First-principles data

ordered Na2Zn0.5Cd0.5S2 [I222] was studied in r²SCAN, where its calculated direct band gap equals 2.645 eV. The (0 0 1) surface of HfSnO4 [P21/c] (thickness t = 10.7 Å) was studied in r2SCAN+rVV10, where its calculated direct band gap equals 2.997 eV. A sheet of HfZrS4 [P21/m] (1 layer) was studied in HSE06@PBE, where its calculated direct band gap equals 2.119 eV. Measurements on WSSe (alloy, P63/mmc) find an optical gap of 1.77 eV (1 layer, micro-photoluminescence peak). A two-dimensional crystal of 2H-WSSe [P63mc] (layer number N = 1) was studied in LDA, where its calculated direct band gap equals 1.796 eV. Within LDA, a two-dimensional crystal of Bi3SbSe2Te4 [Pm] (layer number N = 1) is found to have a calculated direct band gap of 1.126 eV. In the lab, Ga0.8Al0.2As (alloy, F-43m) shows a band gap of 1.7 eV (film, host layers of quantum well solar cell). ordered Ga0.8Al0.2As [Imm2] was studied in GGA-PBEsol, where its calculated direct band gap equals 0.660 eV. A two-dimensional crystal of ordered BiSbSe0.5Te2.5 [Pm] (layer number N = 1) was studied in HSE06@PBE, where its calculated direct band gap equals 1.475 eV. Within rev-vdW-DF2, Mo4SSe7 [Cm] is found to have a calculated direct band gap of 1.267 eV. InAl2P2As [P3m1] was studied in PBEsol+D3, where its calculated direct band gap equals 1.606 eV. When bulk GaAs (zincblende, F-43m) is measured, the band gap is 1.42 eV (300 K, spectroscopic ellipsometry). Within SCAN, the (001) surface of SC16 GaAs [Pa-3] (10.6 Å film) is found to have a calculated direct band gap of 0.798 eV. As measured, bulk SiC (3C, F-43m) has a smallest direct gap of 6.0 eV (298 K). Within WC, the (10-10) surface of 2H-silicon carbide [P63mc] (H-terminated 8.0 Å slab) is found to have a calculated direct band gap of 3.100 eV. Experiment gives bulk CdS (wurtzite, P63mc) a band gap of 2.5 eV. The (10-10) surface of wurtzite cadmium sulfide [P63mc] (thickness t = 7.1 Å) was studied in HSE06@PBE, where its calculated direct band gap equals 2.520 eV. A two-dimensional crystal of NbOBrI [C2] (2-layer slab) was studied in HSE06@PBE, where its calculated direct band gap equals 1.855 eV. The (1 0 0) surface of ordered In0.8Ga0.2P0.2As0.8 [I-4m2] (thickness t = 6.3 Å) was studied in AM05, where its calculated direct band gap equals 0.856 eV. The (11-20) surface of Zn2SSe [P3m1] (7.8 Å film) was studied in HSE06@PBE, where its calculated direct band gap equals 3.499 eV. Within r²SCAN, BiSb3Se3Te3 [Cm] is found to have a calculated direct band gap of 0.228 eV. Experimentally, bulk HfO2 (phase not stated) has a smallest direct gap of 5.9 eV. The (100) surface of HfO2 [Pca21] (5.3 Å film) was studied in HSE06@PBE, where its calculated direct band gap equals 5.878 eV. Measurements on bulk TlSe (I4/mcm) find a smallest direct gap of 0.99 eV (in the basal plane, polarised optical measurement). Within GGA-PBE, the (1 0 1) surface of tetragonal thallium monoselenide (thickness t = 5.4 Å) is found to have a calculated direct band gap of 0.862 eV. Within LDA, the (1 0 0) surface of LiC [Immm] (thickness t = 9.1 Å) is found to have a calculated direct band gap of 3.332 eV. Within vdW-DF-C09, the (11-20) surface of Pb5SSe2Te2 [R3m] (4.4 Å film) is found to have a calculated direct band gap of 1.486 eV. Measurements on bulk ScCuO2 (3-layer polytype, R-3m) find an optical gap of 3.88 eV (powder, UV-vis absorption spectra). The (11-20) surface of hexagonal delafossite ScCuO2 (thickness t = 6.4 Å) was studied in r²SCAN, where its calculated direct band gap equals 2.525 eV. When RuSi (P213) is measured, the band gap is 0.26 eV (electrical transport). Within GGA-PBE, FeSi-type ruthenium monosilicide is found to have a calculated direct band gap of 0.325 eV. Measurements on bulk GaPO4 (P3121) find a band gap of 7.1 eV. Within HSE06@PBE, the (1 0 0) surface of gallium phosphate [I-4] (thickness t = 7.4 Å) is found to have a calculated direct band gap of 5.062 eV. Within GGA-PBEsol, the (0001) surface of hexagonal-diamond germanium (H-terminated 6.7 Å slab) is found to have a calculated direct band gap of 0.461 eV. CsHClF [Ima2] was studied in LAK, where its calculated direct band gap equals 5.608 eV. When W0.5Mo0.5SSe (alloy, P63/mmc) is measured, the optical gap is 1.74 eV (nanostructure, UV-Vis absorbance). A two-dimensional crystal of ordered W0.5Mo0.5SSe [Cm] (2-layer slab) was studied in LDA, where its calculated direct band gap equals 1.380 eV. When K3Sb (cubic, Fm-3m) is measured, the band gap is 1.4 eV (p-type). Within HSE06@PBE, the (1 1 0) surface of cubic potassium antimonide [Fm-3m] (thickness t = 5.9 Å) is found to have a calculated direct band gap of 0.582 eV. Within r2SCAN+D3(BJ)-ATM, a (010) film of Hg2ZnTe3 (about 13 Å thick ({110} on the underlying cubic axes)) is found to have a calculated direct band gap of 0.948 eV. When GaTe0.5Se0.5 (alloy, monoclinic, C2/m) is measured, the band gap is 1.8 eV (nanostructure, photoluminescence). A sheet of Ga2TeSe [P3m1] (4 layers) was studied in HSE06@PBE, where its calculated direct band gap equals 1.236 eV. Measurements on bulk Si (Fd-3m) find a smallest direct gap of 3.4 eV (298 K, at Γ). The (1 1 1) surface of silicon (H-terminated 15.7 Å slab) was studied in HSEsol, where its calculated direct band gap equals 2.353 eV. The (0 0 1) surface of GeSi2 [C2/c] (H-terminated 9.7 Å slab) was studied in GGA-PBE, where its calculated direct band gap equals 0.915 eV. The (0 0 1) surface of wulfenite (lead molybdate) [I41/a] (thickness t = 12.3 Å) was studied in HSE06@PBE, where its calculated direct band gap equals 4.247 eV.